First-principles data

| formula | space group | system | functional | remark | atomic volume [Å^3/atom] | measured |
|---|---|---|---|---|---|---|
| PbBi | Pm-3m | - | PET-MAD-S 1.6 (machine-learned potential) | - | 32 | - |
| TiSi | Cmmm | - | DFT-LDA | - | 14 | - |
| Cu$_2$SnP$_2$Cl$_2$ | Fmm2 | - | PBE+D3(BJ) | - | 21 | - |
| CdHg3Zn2O6 | P3m1 | at 9 GPa | BLYP | - | 15 | - |
| Na8Tl6Co2O9 | P-3 | - | PBE+U | - | 19 | - |
| cubic LaAlO3 | Pm-3m | -0.5% biaxial strain in the (001) plane | LAK | - | 11 | unstrained LaAlO3 (Pm-3m): volume 11.11 Å³/atom (diffraction) |
| RuZr$_2$NbN$_4$ | Cmmm | - | PET-MAD-S 1.6 (machine-learned potential) | - | 11 | - |
| Sn$_2$Ge$_3$C$_7$ | P3m1 | - | DFT (r2SCAN) | - | 13 | - |
| TiFeSb | F-43m | - | DFT-LDA | - | 16 | - |
| HgZnSTe | R3m | pressurized to 8 GPa | DFT-LDA | - | 23 | - |
| InVC$_2$ | R3m | - | DFT (PBEsol) | - | 14 | - |
| CuTe | Fm-3m | - | DFT-LDA | - | 20 | CuTe (Pmmn): volume 21.37 Å³/atom (diffraction) |
| Pb2HfTiO6 | P4mm | - | DFT (PBEsol) | doubtful | 13 | - |
| Zr$_2$Ti$_2$CN$_3$ | R-3m | under biaxial strain of +1.5% in the (0001) plane | DFT (r2SCAN) | - | 11 | - |
| BaPbSn$_2$O$_6$ | Amm2 | under biaxial strain of -1% in the (001) plane | DFT (PBEsol) | - | 14 | - |
| Sr$_2$Mn$_2$ZnPb$_3$ | I4mm | - | DFT (PBEsol) | - | 27 | - |
| Na$_2$SO | P31m | - | DFT (PBE) | - | 18 | - |
| Co$_9$PtNi$_2$ | P4/mmm | under biaxial strain of +3% in the (001) plane | DFT (PBEsol) | - | 11 | - |
| TaVS$_5$ | I4mm | pressurized to 2 GPa | DFT (PBEsol) | - | 30 | - |
| Al₂Pd₂Sm | I4/mmm | - | DFT (PBE) | - | 20 | - |
| GeSi$_3$C$_3$Sn | P3m1 | under uniaxial strain of +0.8% in the [11-20] direction | DFT (PBE) | - | 14 | - |
| Pt$_4$CoAl$_3$ | P3m1 | - | DFT (PBEsol) | - | 14 | - |
| Ru7Ir3 | P-6m2 | - | DFT (r2SCAN) | - | 14 | - |
| δ-WN | - | under biaxial strain of +1% in the (0001) plane | DFT (PBEsol) | - | 10 | unstrained WN (P-6m2): volume 10.23 Å³/atom (diffraction) |
| CaB6 | Pm-3m | - | PET-MAD-S 1.6 (machine-learned potential) | - | 10 | volume 10.17 Å³/atom (diffraction) |
| CrTi$_2$HfN$_4$ | Pmmm | under biaxial strain of +1% in the (001) plane | DFT (PBEsol) | - | 10 | - |
| MgO | - | - | DFT (r2SCAN) | - | 9 | volume 9.28 Å³/atom (77 K, diffraction) |
| Si | Ia-3 | - | DFT (PBE) | - | 19 | volume 18.26 Å³/atom (diffraction) |
| Sn$_3$GeO$_8$ | Cmmm | under uniaxial strain of +2% in the [010] direction | PET-OMAD-S (machine-learned potential) | - | 12 | - |
| In$_3$Sn | Cmmm | under biaxial strain of -0.75% in the (010) plane | DFT-LDA | - | 25 | - |
| Cs$_4$Au$_6$S$_5$ | P31m | pressurized to 0.5 GPa | DFT (r2SCAN) | - | 32 | Cs4Au6S5 (P31m) at ambient pressure: volume 32.04 Å³/atom (diffraction) |
| low cristobalite (SiO$_2$) | - | - | DFT (PBEsol) | - | 13 | volume 14.40 Å³/atom (338 K, diffraction) |